{"compound": "PbPtO₄", "space_group": "I4₁md", "method": "DFT (PBEsol)", "remark": "without LO-TO splitting", "highest zone-center phonon frequency [cm⁻¹]": 721}
{"compound": "Ag₅PdAl₉", "space_group": "R3", "method": "HSE06 hybrid DFT", "calculated band gap [eV]": 0.00}
{"compound": "Ag₇Al", "space_group": "I4/mmm", "method": "r2SCAN meta-GGA", "lattice constant a [Å]": 4.085, "lattice constant c [Å]": 16.28, "density [g/cm³]": 9.560, "mean distance to the nearest neighbour [Å]": 2.860}
{"compound": "V₈Re", "space_group": "I4/mmm", "method": "r2SCAN meta-GGA", "lowest optical phonon at the zone centre (negative if imaginary) [cm⁻¹]": 135.3}
{"compound": "brookite titania", "space_group": "Pbca", "system": "ε_[100] = -0.75%, uniaxial", "method": "B3PW91", "calculated smallest direct gap [eV]": 4.074, "observed": "unstrained TiO2 (brookite, Pbca): band gap = 3.2 eV (approximate)"}
{"compound": "LiLa₂O₃H", "space_group": "Immm", "method": "DFT (PBEsol)", "volume [Å³ per atom]": 12.1}
{"compound": "YSn₃", "space_group": "Cmcm", "system": "at a pressure of 2 GPa", "method": "optB88-vdW", "density of states within about 0.2 eV of the Fermi level [states/eV per atom]": 0.384}
{"compound": "CuAl2-type iron digermanide", "system": "ε_[100] = +1%, uniaxial", "method": "DFT (PBEsol)", "net magnetic moment [μB per atom]": 0.36}
{"compound": "Rh5Fe", "space_group": "P4/mmm", "system": "at 5 GPa", "method": "PBEsol+DMFT", "remark": "not the ground state", "calculated band gap [eV]": 0.00}
{"compound": "PdPt₃Sn₈", "space_group": "Pm3̄m", "method": "LAK", "remark": "doubtful", "refractive index at 589 nm": 3.817, "refractive index at 193 nm": 1.210}
{"compound": "Ni3Se", "space_group": "Cmcm", "method": "r2SCAN meta-GGA", "remark": "doubtful: it relaxed to a cell whose proportions differ from the given one's by over 8%", "volume [Å³ per atom]": 12.4}
{"compound": "YLiO₂", "space_group": "P6₃/mmc", "method": "DFT-LDA", "hole mass (harmonic mean over directions) [m_e]": 1.298}
{"compound": "Nb3TiSi2Sn2", "space_group": "P-6m2", "method": "MACE-MPA-0 (machine-learned potential)", "shear modulus (Hill average) [GPa]": 65.84, "Young's modulus (Hill average) [GPa]": 168.2, "highest zone-centre vibration of the computed cell [cm⁻¹]": 367.4, "energy relative to the P3m1 order [meV/atom]": 0.302, "Poisson's ratio (Hill average)": 0.277, "longitudinal speed of sound in a polycrystal [km/s]": 5.602}
{"compound": "AgHgInTe₃", "space_group": "Cc", "method": "r2SCAN meta-GGA", "volume [Å³ per atom]": 34.6}
{"compound": "In₃Ga₃P₅As", "space_group": "P3m1", "method": "WC", "calculated smallest direct gap [eV]": 0.522}
{"compound": "Nb₂TaW₆", "space_group": "C2/m", "method": "DFT (PBEsol)", "density of states within about 0.2 eV of the Fermi level [states/eV per atom]": 0.418, "shear modulus (Hill average) [GPa]": 119.3, "Young's modulus (Hill average) [GPa]": 313.0, "Poisson's ratio (Hill average)": 0.312, "longitudinal speed of sound in a polycrystal [km/s]": 5.106, "transverse speed of sound in a polycrystal [km/s]": 2.669}
{"compound": "Ni₅PbAs", "space_group": "P4/mmm", "method": "DFT-LDA", "calculated band gap [eV]": 0.00}
{"compound": "C₈H₄As₂", "space_group": "P2₁/c", "method": "rVV10", "remark": "without LO-TO splitting", "highest zone-center phonon frequency [cm⁻¹]": 3102}
{"compound": "Fe₇Ru₃PdNi₃", "space_group": "P4mm", "method": "DFT (PBEsol)", "remark": "doubtful", "density [g/cm³]": 9.927, "mean distance to the nearest neighbour [Å]": 2.511, "lattice constant a [Å]": 2.564, "lattice constant c [Å]": 24.86, "mean distance from the Ru site to its 12 nearest neighbours [Å]": 2.562}
{"compound": "Au₄CoGa", "space_group": "Cmmm", "method": "r²SCAN+rVV10", "formation energy [eV per atom]": 0.00}
{"compound": "Pr₂Hf₂O₅S₂", "space_group": "I4/mmm", "method": "MACE-MPA-0 (machine-learned potential)", "elastic constant C44 [GPa]": 38.50, "Poisson's ratio (Hill average)": 0.325, "longitudinal speed of sound in a polycrystal [km/s]": 5.454, "transverse speed of sound in a polycrystal [km/s]": 2.777, "elastic Debye temperature [K]": 355.3}
{"compound": "orthorhombic MnCoSi", "space_group": "Pnma", "system": "-2% uniaxial strain along [010]", "method": "r2SCAN meta-GGA", "volume [Å³ per atom]": 11.9, "observed": "unstrained MnCoSi (Pnma): volume = 12.34 Å³/atom (diffraction)"}
{"compound": "CaAl2Te4", "space_group": "I422", "system": "+2% biaxial strain in the (110) plane", "method": "CAM-B3LYP", "calculated smallest direct gap [eV]": 4.849}
{"compound": "CsKCu2C4", "space_group": "P4/mmm", "method": "r2SCAN meta-GGA", "volume [Å³ per atom]": 25.9}